{"formula": "Bi6 Mg10 Mn1 Te2", "sg": "No. 156", "xc": "r2SCAN+rVV10", "incompressibility [GPa]": 34}
{"formula": "B4 Li3 N1 O6", "sg": "No. 9", "xc": "r2SCAN", "incompressibility [GPa]": 200}
{"formula": "tantalum mononitride (TaN)", "sg": "No. 156", "measured": "TaN (phase not stated): bulk modulus = 288 GPa", "xc": "r2SCAN", "incompressibility [GPa]": 360}
{"formula": "Li2CrNbV2O8", "sg": "C2/c", "xc": "r2SCAN+U", "incompressibility [GPa]": 124}
{"formula": "Al16 Fe32 V15 W1", "sg": "No. 229", "xc": "r2SCAN", "incompressibility [GPa]": 242}
{"formula": "Co2 Ru1 Y2", "sg": "No. 15", "xc": "r2SCAN", "incompressibility [GPa]": 101}
{"formula": "Fe1 Pt1 Si2", "sg": "No. 26", "xc": "PBEsol", "incompressibility [GPa]": 212}
{"formula": "Al2 Mn6 Nb1 Ti3", "sg": "No. 156", "xc": "r2SCAN", "incompressibility [GPa]": 81}
{"formula": "Al3MoO6", "sg": "Ia-3", "xc": "r2SCAN+U", "incompressibility [GPa]": 195}
{"formula": "WC-type molybdenum monophosphide", "measured": "bulk modulus = 213 GPa (WC-type hexagonal, powder, 300 K, high-pressure synchrotron XRD)", "xc": "r2SCAN", "incompressibility [GPa]": 230}
{"formula": "Al4 Mo3 Ti9", "sg": "No. 221", "xc": "r2SCAN", "incompressibility [GPa]": 144}
{"formula": "Ir2 Pt1 Zr1", "sg": "No. 123", "xc": "r2SCAN", "incompressibility [GPa]": 276}